| Crystal | Space group | System | Functional | Volume [Å³ per atom] | experimental value |
|---|---|---|---|---|---|
| rhombohedral Sb10Te3 | R-3m | - | PBE+D3(BJ) | 30.4 | volume = 30.84 Å³/atom (293 K, diffraction) |
| cubic Te | Pm-3m | under uniaxial strain of -1% in the [110] direction | r²SCAN | 32.3 | unstrained Te (P3121): volume = 33.94 Å³/atom (diffraction) |
| monoclinic NiPd5Co10 | Pm | - | PBEsol | 11.9 | - |
| orthorhombic Al8CuNi6Pt | Pmmm | - | LDA | 11.9 | - |
| BaLaSn2O6 | R32 | at 3 GPa | CHGNet 0.3.0 (machine-learned potential) | 14.4 | - |
| monoclinic SnHfS3Se | Cm | - | rev-vdW-DF2 | 23.6 | - |
| hexagonal CdTe | - | - | SCAN | 34.8 | CdTe (F-43m): volume = 34.01 Å³/atom (diffraction) |
| V3Mn3Sn2 | Pm | at 7.5 GPa | PBEsol | 13.4 | - |
| triclinic ordered Si2.25Ge0.75N4 | P1 | biaxially strained by -1.5% in the (100) plane | GFN1-xTB (tight binding) | 11.6 | - |
| monoclinic Ag7InO4 | P2/m | - | SevenNet-l3i5 (machine-learned potential) | 19.0 | - |
| rhombohedral Sn2ZnCdO6 | R3 | R3-ordered, unlike-pair fraction 46% | MACE-MPA-0+D3(BJ) (machine-learned potential) | 12.4 | - |
| rhombohedral B13C2 | - | - | MACE-MPA-0 (machine-learned potential) | 7.4 | - |
| orthorhombic NbTaZr2N4 | Pmm2 | biaxially strained by +2% in the (001) plane | PBEsol | 11.4 | - |
| In4P3As | Amm2 | +1% uniaxial strain along [001] | GFN1-xTB (tight binding) | 27.0 | - |
| cubic TiSr2GeO6 | Fm-3m | - | PBEsol | 11.4 | - |
| anatase-type SnO2 | I41/amd | pressurized to 9 GPa | WC | 13.5 | SnO2 (P42/mnm) at ambient pressure: volume = 11.97 Å³/atom (diffraction) |